Computed values

crystal & space group & case & theory & atomic volume [A^3/atom] & experiment \\
\hline
Cr$_2$Ir$_2$CoNi & Pm & m/n superlattice, m = 1, n = 1 & MACE-MPA-0 (machine-learned potential) & 12.2 & - \\
RbKH$_2$S$_2$O$_6$ & P$\bar{1}$ & m/n superlattice, m = 2, n = 2 & DFT (PBEsol) & 14.2 & - \\
Ti2SeS & P-6m2 & 3 + 3 superlattice & DFT (r2SCAN) & 16.0 & - \\
Sn$_3$Se & Pmm2 & - & DFT (r2SCAN) & 28.0 & - \\
SrPd$_2$GaSi & P4/nmm & - & hybrid DFT (HSE06) & 19.3 & - \\
ferroelectric LiTaO3 & R3c & - & DFT (PBEsol) & 10.5 & volume = 10.57 Å³/atom (293 K, diffraction) \\
TaMoC$_2$ & P$\bar{6}$m2 & m/n superlattice, m = 1, n = 1 & MACE-MPA-0 (machine-learned potential) & 11.0 & - \\
Na$_2$SrCaSb$_2$ & P$\bar{4}$m2 & m/n superlattice, m = 4, n = 4 & hybrid DFT (HSE06) & 35.2 & - \\
MgHfZrIn & Pmma & m/n superlattice, m = 1, n = 1 & HISS & 21.6 & - \\
Cu$_{2}$ScLaCa$_{2}$Se$_{6}$ & P-1 & (2,2) superlattice & PET-OMat-S (machine-learned potential) & 24.4 & - \\
TiTaMoCo & Imm2 & - & MACE-MPA-0 (machine-learned potential) & 15.2 & - \\
HfTi2N & Cmc21 & - & BEEF-vdW & 15.0 & - \\
elemental bismuth-I & - & - & DFT (PBEsol) & 34.4 & volume = 34.99 Å³/atom (4 K, diffraction) \\
LaAgIn$_3$ & I4mm & - & DFT (PBEsol) & 24.8 & - \\
HfW$_2$N & P4/nmm & - & MACE-MPA-0 (machine-learned potential) & 13.9 & - \\
LaPdGe$_2$ & Cmcm & - & DFT (PBEsol) & 20.6 & - \\